First-principles data

LDA gives LiTaIrAl in F-43m, #216 a formation energy of -0.7 eV/atom.

PET-MAD-S 1.6 (machine-learned potential) gives Al4B3Sb3As4 in R3m, #160 a bulk elastic modulus of 74 GPa.

MACE-MPA-0 (machine-learned potential) predicts that ScAl2B6 in P6/mmm, #191 has a V/N of 9 Å³/atom.

PET-OMat-S (machine-learned potential) predicts that Ba2IrAuIn4 in Amm2 has a V/N of 28 Å³/atom.

PBEsol predicts that cubic Laves phase ScAl2 has a ρ_calc of 3.078 g/cm^3, an average distance from each atom to its closest neighbor of 2.815 Å, an a-axis length of 7.530 Å and an average distance from the Sc site to its 16 nearest neighbors of 3.156 Å. Measurements on it find a density of 3.017 g/cm³ (X-ray density) and a = 7.58 Å (powder XRD).

GW (G0W0@PBE) predicts that Rb2SiF6 in Fm-3m, #225 has a calculated energy band gap of 11.4 eV.

PBEsol gives RaNiCl6 in R-3m an elastic stiffness coefficient c44 of 8.11 GPa, a ν_VRH of 0.340, an isotropic aggregate VP of 3.023 km s⁻¹, an isotropic aggregate VS of 1.489 km s⁻¹ and an elastic Debye temperature θD of 172.8 K.

r2SCAN predicts that Ni9ZnP2 in P4/mmm has a D(E) averaged from about 0.4 eV below to about 0.4 eV above EF of 0.768 states/eV per atom, a Hill shear modulus of 85.42 GPa, an aggregate Young's modulus Y (VRH) of 226.5 GPa, an elastic stiffness coefficient c11 of 301.4 GPa, an elastic stiffness coefficient c12 of 176.8 GPa and an elastic stiffness coefficient c13 of 174.1 GPa.

GAM gives FeCu2 in Fmmm, #69 ((001) plane strained biaxially by -0.75%) (remark: not the ground state) a magnetic moment per atom of 0.0 μB per atom.

r2SCAN predicts that SrHgS2O8 in R-3, #148 has a ρ_calc of 5.189 g/cm^3, an average distance from each atom to its closest neighbor of 1.661 Å, an a-axis length of 4.958 Å, a c lattice constant of 21.66 Å and an average distance from the Hg site to its 6 nearest neighbors of 2.386 Å.

mBEEF predicts that Mg4CuGa in I422, #97 has a calculated energy band gap of 0.0 eV.

MACE-MPA-0 (machine-learned potential) predicts that CrNi3 in Pmmm, #47 has a lowest Γ-point phonon frequency excluding acoustic modes (imaginary reported as negative) of 129.3 1/cm.

PET-OMat-S (machine-learned potential) predicts that Hf5Pd3 in P4/mmm has a lowest Γ-point phonon frequency excluding acoustic modes (imaginary reported as negative) of 41.43 1/cm.

HSE06 gives YScGa2N4 in R3m, #160 a calculated energy band gap of 1.7 eV.

SCAN predicts that Ga2TeSe2 in P1, #1 (remark: doubtful: it includes the strain energy of another functional's geometry) has a formation energy of -0.5 eV/atom.

EAM (force field) gives Ti5Ta in P-62m, #189 (+1.2% [0001] uniaxial strain) a V/N of 18 Å³/atom.